DFT results

Calculations on the (11-20) S<sub>3</sub>SeZn<sub>4</sub> surface (P3m1, No. 156) (film thickness 7.7 Å) with PET-OMat-S (machine-learned potential) yield a surface formation energy of 0.33 J/m2.
Calculations on the (10-10) indium phosphide surface (P6<sub>3</sub>/mmc, No. 194) (film thickness 10.1 Å) with PBE yield a work function of 5.32 eV. Experiment gives InP (zincblende, F-43m) a work function of 4.7 eV (300 K).
Calculations on the (110) surface of rock-salt RbBr (Fm-3m) (9.7 Å film) with PBEsol yield an electron affinity of 1.69 eV.
Calculations on the (100) magnesium metasilicate surface (C2/m, No. 12) (film thickness 5.2 Å) with PBEsol yield an ionization energy of 6.38 eV.
With rev-vdW-DF2, we obtain for HfSe<sub>3</sub>TeZr (P3m1, No. 156) a density of states within about 0.4 eV of the Fermi energy of 0.207 states/eV per atom.
Calculations on the (001) C54 titanium disilicide surface (film thickness 10.7 Å) with PBE yield a surface formation energy of 1.88 J/m2.
With PBE, we obtain for a neutral H interstitial in NaFeF3 (Cmcm) (30-atom cell) a calculated largest E<sub>g</sub> near the Fermi energy of 0.600 eV and a calculated ε(lowest unoccupied) − ε(highest occupied) of 0.000 eV.
With PBE, we obtain for the point defect Ga<sub>Sb</sub><sup>×</sup> (site 1 of 5) in Ga<sub>3</sub>In<sub>2</sub>Sb<sub>5</sub> (R3m, No. 160) (30-atom supercell, referenced to the pure elements) (remark: doubtful: it includes the strain energy of another functional's geometry) an E<sub>form</sub> of 0.85 eV.
Calculations on the point defect Va<sub>Mn</sub><sup>×</sup> in manganese gallate (Fd-3m, No. 227) (28-atom supercell, referenced to the pure elements) with PBE yield an E<sub>form</sub> of 3.56 eV.
With PBE+D3, we obtain for the point defect Zn<sub>Ga</sub> (site 5 of 5) in As<sub>4</sub>Ga<sub>5</sub>InP<sub>2</sub> (P3m1, No. 156) (substituted fraction x = 1/15) (remark: doubtful: it includes the strain energy of another functional's geometry) a ΔE<sub>sub</sub> of 0.68 eV.
Calculations on HfZrNb2N4 (Pmm2) with PBE yield a density of states within about 0.4 eV of the Fermi energy of 0.367 states/eV per atom.
With PBE, we obtain for GeSi (R-3m, No. 166) an a of 3.966 Å, a unit-cell parameter c of 19.45 Å, a ρ of 3.786 g/cm^3, a ⟨d<sub>NN</sub>⟩ of 2.420 Å and a minimum interatomic distance excluding H atoms of 2.408 Å.
Calculations on the (100) surface of rutile GeO2 (P42/mnm) (11.1 Å film) with HSE06@PBE yield a calculated band gap of 3.74 eV. Measurements on bulk GeO2 (rutile, P42/mnm) find a band gap of 4.68 eV (10 K, optical absorption).
Calculations on the (110) hafnium silicate surface (F-43m, No. 216) (film thickness 5.8 Å) with HSE06@PBE yield an electron affinity of 2.69 eV.
Calculations on the (110) zinc-blende boron phosphide surface (F-43m, No. 216) (film thickness 6.4 Å) with LDA yield an ionization energy of 5.92 eV.
Calculations on CHfNTi (P3m1, No. 156) with PBEsol yield a cell volume per atom of 10.8 Å³/atom.